DFT results

Fe2Ba2NaN3 (C2/c, no. 15)
functional: DFT-HSE06
volume per atom: 18.5 Å³/atom

SeO3 (P-421c, no. 114)
functional: r2SCAN+D3(BJ)
50th-percentile optical transition energy: 8.164 eV

Mo6AlSi (P4/mmm)
functional: DFT-r2SCAN
volume per atom: 15.1 Å³/atom

LiNbO3-type TiMgO3
functional: SevenNet-0 (machine-learned potential)
volume per atom: 10.6 Å³/atom
measured: TiMgO3 (R-3): volume = 10.25 Å³/atom (diffraction)